DFT results

AuAgHf4N2 (space group Amm2) was studied in r2SCAN meta-GGA, where its ratio of absorption cross-section to particle volume for a small sphere suspended in water at wavelengths of 400 to 700 nm equals 17 μm²/μm³ and its ratio of absorption cross-section to particle volume for a small sphere suspended in water at wavelengths of 700 to 1350 nm equals 4.6 μm²/μm³. Within r2SCAN+rVV10, HgBr2 (space group Cmc21) is found to have an average QTAIM charge of Hg of 0.72 e and an average QTAIM charge of Br of -0.36 e. NaPuMoO8S (space group I-4) was studied in r2SCAN+U, where its V/N equals 12.8 Å³ per atom. Within r2SCAN+U, Ag2PbFeF8 (space group P2/m) is found to have a convex hull distance ΔE_hull of 52 meV/atom, a crystallographic density Dx of 5.97 g/cm^3 and a ΔHf (incl. SOC) of -1.988 eV atom⁻¹. Within r2SCAN+U, MgTi2VO6 (space group R3) is found to have a principal component of the electric field gradient at the magnesium site of 0.61 ×10²¹ V/m², an asymmetry parameter of the electric field gradient at Mg of 0.00, a magnitude of the Mg quadrupole coupling constant of 2.92 MHz, a frequency of the uppermost Mg NQR line of 0.877 MHz, a principal component of the electric field gradient at the vanadium site of 1.16 ×10²¹ V/m² and an asymmetry parameter of the electric field gradient at V of 0.00. Al2PtY (space group Cmcm) was studied in r2SCAN meta-GGA, where its principal component of the electric field gradient at the yttrium site equals -9.04 ×10²¹ V/m², its asymmetry parameter of the electric field gradient at Y equals 0.77, its principal component of the electric field gradient at the aluminum site equals 2.16 ×10²¹ V/m², its asymmetry parameter of the electric field gradient at Al equals 0.14, its magnitude of the Al quadrupole coupling constant equals 7.64 MHz and its frequency of the uppermost Al NQR line equals 2.28 MHz. Within r2SCAN+U, kozyrevskite (Cu4O9As2) is found to have a V/N of 12.2 Å³ per atom. Measurements on it find a volume of 12.16 Å³/atom (diffraction). MnCd2NaBr8 (space group P2/m) was studied in r2SCAN+U+rVV10, where its V/N equals 28.2 Å³ per atom. Within r2SCAN meta-GGA, PdRhNiZr (space group Pmmm) is found to have a principal component of the electric field gradient at the zirconium site of 0.78 ×10²¹ V/m², an asymmetry parameter of the electric field gradient at Zr of 0.58, a magnitude of the Zr quadrupole coupling constant of 3.34 MHz, a frequency of the uppermost Zr NQR line of 0.947 MHz, a principal component of the electric field gradient at the nickel site of 1.32 ×10²¹ V/m² and an asymmetry parameter of the electric field gradient at Ni of 0.73. Cd3Te2O6Br2 (space group C2/m) was studied in r2SCAN+rVV10, where its average QTAIM charge of Cd equals 1.33 e, its average QTAIM charge of Te equals 2.27 e, its average QTAIM charge of Br equals -0.65 e and its average QTAIM charge of O equals -1.21 e. PtAm (space group Cmcm) was studied in r2SCAN meta-GGA, where its DOS at EF equals 1.28 per eV per atom. Within r2SCAN meta-GGA, TlPd2Li4Ge (space group P-4m2) is found to have a ΔHf of -0.47 eV atom⁻¹.